First-principles data

Within RPBE, the (2 0 1) surface plane of tetragonal CoOs2B2 in P4/mbm, No. 127 is found to have an E_ads(H) from RPBE of -0.39 eV, an E_ads(S) from RPBE of -1.61 eV and a DFT-RPBE ΔΔE_ads(H − S) of 1.23 eV.
The (20-21) surface plane of hexagonal ThIrGa in P-62m, No. 189 was studied in DFT-r2SCAN, where its surface energy equals 1.4 J m⁻².
Within DFT-r2SCAN, Mn8Ni9Al18Sb in C2/m is found to have a B_0 of 116 GPa.
Within RPBE, tetragonal Fe5Co4 in I4/mmm, No. 139 (compare: elements) is found to have a volume calculated with the RPBE functional of 11.84 Å3/atom, a RPBE formation energy of -0.061 eV atom⁻¹ and a maximum atomic moment m_max at the RPBE level of 2.82 μB.
cubic Li2MgSi in P-43m, No. 215 was studied in r2SCAN+rVV10, where its theoretical band gap E_g equals 0.3 eV.
Within DFT-r2SCAN, hexagonal NaZnP in P63/mmc, No. 194 is found to have a density of 3.32 g/cm^3, an energy above the convex hull of competing phases of -104 meV/atom and a cohesion energy of 2.53 eV atom⁻¹.
Within DFT-r2SCAN, orthorhombic HfTaB2 in Pmmn, No. 59 (no spin) is found to have a formation energy of -0.8 eV atom⁻¹.
tetragonal Cu2GaBSe4 in I-4, No. 82 was studied in DD-r2SCANH with spin-orbit coupling, where its theoretical band gap E_g equals 2.0 eV.
The (1 1 1) surface plane of cubic SrGdRh4 in F-43m, No. 216 was studied in DFT-r2SCAN, where its surface energy equals 1.5 J m⁻².
Within DFT-HSE06, Mg4AuTi5O16 in P1 is found to have a theoretical minimum direct band gap of 2.03 eV.
Within DFT-r2SCAN, a neutral O vacancy in Co3In2O8 in C2/m (O-rich) is found to have a ΔE_f of 3.0 eV.
orthorhombic TaWB2 in Amm2, No. 38 was studied in DFT-r2SCAN, where its net magnetization equals 0.0 Bohr magnetons per atom.
Within DFT-r2SCAN, the (0001) surface plane of trigonal Ba6Pt2Zn in P-31m, No. 162 is found to have a surface energy of 0.3 J m⁻².
Within DFT-HSE06, zinc-blende ZnS in F-43m is found to have a theoretical band gap E_g of 3.4 eV. In the lab, ZnS (F-43m) shows a band gap of 3.54 eV (zincblende, 300 K, direct).
Within DFT-r2SCAN, a dilute Mg solute in α-Nb2C in Pnma, No. 62 is found to have a solution energy of Mg on the Nb site of 1.81 eV, a Nb-site substitutional solution enthalpy of Mg at solute saturation of 1.81 eV and a Mg_Nb defect relaxation volume ΔV_rel of 0.5 Å^3.
Within DFT-r2SCAN, the (2 0 -1) surface plane of monoclinic IrTe2 in C2/m, No. 12 is found to have a work function of 5.1 eV. When IrTe2 (P-3m1) is measured, the work function is 5.3 eV (single crystal, (001) face, 298 K, photoemission secondary-electron edge).
Within RPBE, the (2-1-13) surface plane of rhombohedral Co4GaGe3 in R3, No. 146 is found to have a surface energy of 1.2 J m⁻².
Within DFT-r2SCAN, tetragonal MgPd14Pt in P4/mmm, No. 123 is found to have a net magnetization of 0.3 Bohr magnetons per atom.
Within DFT-r2SCAN, orthorhombic Ti2ZnGa3 in Cmmm, No. 65 is found to have a B_0 of 120 GPa.
tetragonal Fe4Ga in I4/m, No. 87 was studied in DFT-r2SCAN, where its net magnetization equals 2.1 Bohr magnetons per atom.
cubic Co3CuN in Pm-3m, No. 221 was studied in DFT-r2SCAN, where its density equals 8.19 g/cm^3, its energy above the convex hull of competing phases equals 51 meV/atom, its cohesion energy equals 4.52 eV atom⁻¹ and its N(E_F) equals 0.34 per eV per atom.
Within DFT-r2SCAN, Pb3(AsO4)2 in R-3m is found to have a theoretical band gap E_g of 3.5 eV.
rhombohedral MgB9N in R-3m, No. 166 was studied in DFT-HSE06, where its net magnetization equals 0.0 Bohr magnetons per atom.
The (110) surface of Be26SbSe27 in F-43m was studied in DFT-r2SCAN, where its surface energy equals 0.4 J m⁻².